Computed values

With rev-vdW-DF2, we obtain for B6N5As (Amm2) a D(E) averaged from about 0.4 eV below to about 0.4 eV above EF of 0.085 states/eV per atom.
Calculations on KLuS2 (R-3m) with revTPSS yield a calculated Eg (direct) of 2.976 eV.
With DFT (PBEsol), we obtain for BAlAsSb (R3m) (under 4 GPa) a unit-cell parameter a of 3.232 angstrom, a length of lattice vector c of 24.05 angstrom, a D_calc of 5.371 g/cc, a mean nearest-neighbour (NN) spacing of 2.205 angstrom and a ⟨dNN⟩ (As site, 3-fold coordination) of 1.986 angstrom.
Calculations on ordered InP0.75As0.25 (Amm2) with r²SCAN+rVV10 yield a formation energy from the elements of -0.35 eV per atom.
With MACE-MPA-0 (machine-learned potential), we obtain for Na2PO8Cl (P3) (+3% uniaxial strain along [0001]) an energy difference ΔE with respect to the unstrained lattice of 1.887 meV/atom and a σ (uniaxial, tension positive) of 0.875 GPa.
Calculations on GeBiGaS4 (I-4m2) with r2SCAN meta-GGA (remark: doubtful) yield a D(E) averaged from about 0.2 eV below to about 0.2 eV above EF of 0.062 states/eV per atom.
Calculations on Mg2ScPO2 (I4/mmm) (under 16 GPa) with r2SCAN meta-GGA yield a D(E) averaged from about 0.2 eV below to about 0.2 eV above EF of 0.015 states/eV per atom.
Calculations on MnFeNi2 (Pmmm) (-1.2% biaxial strain in the (001) plane) with SevenNet-l3i5 (machine-learned potential) yield an energy difference ΔE with respect to the unstrained lattice of 3.104 meV/atom and an average in-plane stress (tensile positive) of -3.676 GPa.
Calculations on AuHg3 (Pm-3m) with PET-OMat-S (machine-learned potential) yield a V/N of 22.6 Å³ per atom.
Calculations on Ag2Al3 (P-3m1) (-4.5% uniaxial strain along [0001]) with r2SCAN meta-GGA yield a D(E) averaged from about 0.2 eV below to about 0.2 eV above EF of 0.281 states/eV per atom, an energy difference ΔE with respect to the unstrained lattice of 21.84 meV/atom and a σ (uniaxial, tension positive) of -9.616 GPa.
Calculations on Fe2RuNi (P4/mmm) (keeping the Fe2CoNi lattice) with DFT (PBE) yield a mean nearest-neighbour (NN) spacing of 2.452 angstrom and a ⟨dNN⟩ (Ru site, 14-fold coordination) of 2.675 angstrom.
Calculations on AuAlO2 (P4/mmm) with DFT-LDA yield a D(E) averaged from about 0.2 eV below to about 0.2 eV above EF of 0.320 states/eV per atom and an avg. Fermi velocity vF of 2.185 10⁵ m/s.
With DFT (PBEsol), we obtain for NiAg3 (Pm-3m) an avg. Fermi velocity vF of 4.942 10⁵ m/s.
With PW91, we obtain for a two-dimensional crystal of NbSSe (biaxial in-plane strain ε = +2%) a D(E) averaged from about 0.2 eV below to about 0.2 eV above EF of 1.010 states/eV per atom, an energy difference ΔE with respect to the unstrained lattice of 10.33 meV/atom and a mean in-plane stress (σxx + σyy)/2 (negative in compression) of 2.356 N/m.
Calculations on Cd4HfSnO8 (P2/m) (under 2.5 GPa) with r2SCAN meta-GGA yield a V/N of 12.7 Å³ per atom.
Calculations on CuMnO2 (P-1) (under 5 GPa) with DFT (PBEsol) yield a unit-cell parameter a of 2.814 angstrom, a lattice parameter b of 2.989 angstrom, a length of lattice vector c of 5.857 angstrom, a D_calc of 5.844 g/cc, a mean nearest-neighbour (NN) spacing of 1.835 angstrom and a shortest bond length from O to its first coordination sphere of 1.815 angstrom. Experimentally, CuMnO2 (crednerite, C2/m) at ambient pressure has a density of 5.3 g/cm³. Experimentally, CuMnO2 (triclinic distorted delafossite, C-1 setting, P-1) has a = 5.575, b = 2.88, c = 5.893 Å (2 K, neutron powder diffraction, on the paper's own axes).
Calculations on ordered NiSi0.25Ge0.75 (Pm) (under biaxial strain of +2% in the (001) plane) with DFT (PBE) yield a first-shell Ge bond distance (max.) of 2.902 angstrom and a (001) out-of-plane strain of -2.006 %.
Calculations on O3-NaCrO2 (R-3m) with DFT (PBEsol) (remark: not the ground state) yield a unit-cell parameter a of 2.986 angstrom, a length of lattice vector c of 15.77 angstrom, a D_calc of 4.375 g/cc and a mean nearest-neighbour (NN) spacing of 2.093 angstrom. When it is measured, a = 2.972, c = 15.965 Å (O3-type layered, 300 K, hexagonal setting, synchrotron powder XRD).
With HSE06 hybrid DFT, we obtain for a two-dimensional crystal of YCl3 a conduction band minimum below the vacuum level of 2.77 eV.
Calculations on SnGe2SiO8 (Cmmm) with MACE-MPA-0+D3(BJ) (machine-learned potential) yield a formation energy from the elements of -2.10 eV per atom.
With MS2, we obtain for Ge6STe5 (P1) a direction-averaged hole mass mh (harmonic mean) of 0.147 m0.
Calculations on Pb2TiZrO6 (Pmm2) with TPSS (remark: doubtful: it includes the strain energy of another functional's geometry) yield a formation energy from the elements of -2.44 eV per atom.
With HSE06 hybrid DFT, we obtain for HfSnS3Se (P3m1) ([1-100] axis strained by +2.4%, remaining dimensions unchanged) a calculated Eg (direct) of 2.127 eV.
Calculations on NaGe5 (P-421m) (+2% uniaxial strain along [110], other dimensions held) with r2SCAN meta-GGA yield a mean nearest-neighbour (NN) spacing of 2.554 angstrom, a shortest bond length from Na to its first coordination sphere of 2.763 angstrom and a first-shell Na bond distance (max.) of 3.286 angstrom.